RPBE+D3 predicts that an isolated sheet of monoclinic Ge₂SiP₃ (No. 8) (2 ML) has an E_vac − E_VBM of 4.9 eV.

HSE06@PBE predicts that an isolated sheet of triclinic Mo₃Se₂S₄ (No. 1) (1-layer) has a conduction band minimum below the vacuum level of 3.6 eV.

LDA predicts that the (100) facet of monoclinic Ta₂NbAl₉ (No. 12) (film 20.4 angstroms in thickness) has a DOS within ~0.2 eV of E_F of 0.342 states/eV per atom.

PBEsol predicts that the (11-20) facet of hexagonal WCo (No. 187) (film 6.7 angstroms in thickness) has a mean NN distance of 2.468 Å, a slab thickness d between the centres of the outermost atoms of 5.253 Å and a minimum distance between any two atoms of 2.422 Å.

rigid-ion Morse (force field) gives monoclinic ordered Li₂Si₀.₅Ge₀.₅O₃ (No. 8) a polycrystalline transverse sound velocity of 3.430 km s⁻¹ and a Debye temperature from elastic wave velocities of 519.7 K.

PBEsol gives an isolated sheet of W₂MoReSe₄S₄ a workfunction of 3.9 eV.

r2SCAN gives gold on the cadmium site (Au_Cd) (next to 1 Se and 3 Te) in rhombohedral ordered CdSe₀.₅Te₀.₅ (No. 160) (1-in-14 replacement) a calculated widest band gap in the vicinity of the Fermi level of 0.364 eV and a calculated gap between the highest occupied and lowest unoccupied levels of 0.000 eV.

HSE06+D3(BJ) predicts that an isolated sheet of rhombohedral bismuth iodide (No. 148) (2 ML) has a calculated band gap E_g of 3.1 eV. In the lab, BiI3 (6-layer polytype, R-3) shows a band gap of 2.8 eV (film, 1 layer, scanning tunnelling spectroscopy).

HSE06@PBE gives an isolated sheet of trigonal ordered GaSe₀.₅S₀.₅ (No. 156) (1-layer) (remark: doubtful) a conduction band minimum below the vacuum level of 3.4 eV.

PBE gives vacancy-ordered double perovskite cesium hexachlorotellurate a V/N of 35 Å³/atom. Experiment gives it a volume of 31.65 Å³/atom (diffraction).

WC gives the (010) surface of GeSiO4 (Pc) (21.4 Å film) (remark: doubtful: it includes the strain energy of another functional's geometry) a surface energy γ of 1.5 J/m².

LDA gives the (110) surface of CoNiSi4 (I41/amd) (3.8 Å film) a DOS within ~0.2 eV of E_F of 0.508 states/eV per atom.

PBEsol gives the (11-20) surface of ZnSnBi2 (R3m) (9.2 Å film) a mean NN distance of 2.770 Å, a slab thickness d between the centres of the outermost atoms of 7.698 Å and a minimum distance between any two atoms of 2.679 Å.

PBEsol predicts that orthorhombic YNb₂V₄Sn₆ (No. 21) (remark: doubtful: it includes the strain energy of another functional's geometry) has a mixing energy relative to YNb₆Sn₆ and YV₆Sn₆ in the P6/mmm structure of 15.61 meV per atom.

PBEsol predicts that a neutral carbon vacancy (V_C) (site 1 of 2) in triclinic ordered Ge₀.₅Si₄.₅C (No. 1) (24-atom host supercell, chemical potentials taken from the elemental phases) has a formation enthalpy of 0.1 eV.

r2SCAN gives the (110) facet of tetragonal Ru₂Co₃Si₅ (No. 123) (film 8.1 angstroms in thickness) a workfunction of 4.7 eV.

PBE predicts that the (11-20) surface of CoNi2Si6 (P-3m1) (7.6 Å film) has a mean NN distance of 2.325 Å, a slab thickness d between the centres of the outermost atoms of 5.845 Å and a minimum distance between any two atoms of 2.302 Å.

PBE gives the (010) facet of orthorhombic WZrSi₂ (No. 26) (film 15.0 angstroms in thickness) a calculated band gap E_g of 0.0 eV.

PBE gives hexagonal ditantalum nitride (No. 162) a DOS within ~0.2 eV of E_F of 0.351 states/eV per atom.

r2SCAN predicts that a (100) film of PdNi5 (about 8 Å thick ({110} on the underlying cubic axes)) has a DOS within ~0.2 eV of E_F of 1.023 states/eV per atom, a spin polarisation of the electronic states near the Fermi level of -71.79 % and a maximum spin magnetic moment on a single atom of 0.974 μ_B.

PBE gives the (001) facet of CrB-type strontium monosilicide (film 16.2 angstroms in thickness) a workfunction of 2.8 eV.

LDA predicts that tin on the antimony site (Sn_Sb) (site 1 of 2) in monoclinic Ge₃Sb₂Se₆ (No. 8) (1-in-6 replacement) has a DOS within ~0.4 eV of E_F of 0.153 states/eV per atom.

r²SCAN+rVV10 predicts that the (10-10) facet of hcp technetium (No. 194) (film 7.1 angstroms in thickness) has a workfunction of 4.6 eV. Measurements on Tc (P63/mmc) find a work function of 4.58 eV (polycrystal).

PBE+D3(BJ) gives monoclinic ordered Hf₀.₅Zr₀.₅Se₂ (No. 11) a lattice constant a of 8.834 Å, a cell parameter along the b axis of 3.734 Å, a length of lattice vector c of 8.845 Å, a mass density of 6.680 g/cm³, a mean NN distance of 2.671 Å and a conventional unit-cell parameter β of 93.62 degrees.

PBE gives monoclinic IrPtSi₂ (No. 11) a V/N of 15 Å³/atom.

SevenNet-l3i5 (machine-learned potential) predicts that rhombohedral ordered Ga₀.₅Al₁.₅O₃ (No. 146) has a V/N of 9 Å³/atom.

MACE-MPA-0 (machine-learned potential) gives orthorhombic CdScInSe₄ (No. 16) an enthalpy of formation of -0.9 eV/atom.

PBEsol gives aluminum on the tin site (Al_Sn) (6-fold site) in shandite Co₃Sn₂S₂ (1-in-8 replacement) a lattice constant a of 5.256 Å, a length of lattice vector c of 12.95 Å, a mean dopant–neighbour distance over the 6 closest atoms of 2.613 Å and a per-atom volume change ΔV/V_0 of -1.559 %.

revTPSS gives an isolated sheet of ordered Hf₀.₅Ti₀.₅SSe (-1.6% in-plane biaxial strain) a workfunction of 5.4 eV.

EAM (force field) predicts that the (001) surface of Nb (Im-3m) (19.6 Å film) has a surface energy γ of 2.4 J/m². As measured, Nb (Im-3m) has a mean surface energy of 2.1 J/m² (high temperature, printed temperature unit doubtful).

AM05 gives a (110) film of Ca (about 14 Å thick, with Mg for the outermost Ca) a DOS within ~0.2 eV of E_F of 1.069 states/eV per atom.

r2SCAN predicts that nitrogen on the oxygen site (N_O) (6-fold site) in orthorhombic barium cuprate (No. 63) (N doping level: 25%) has a DOS within ~0.4 eV of E_F of 0.451 states/eV per atom.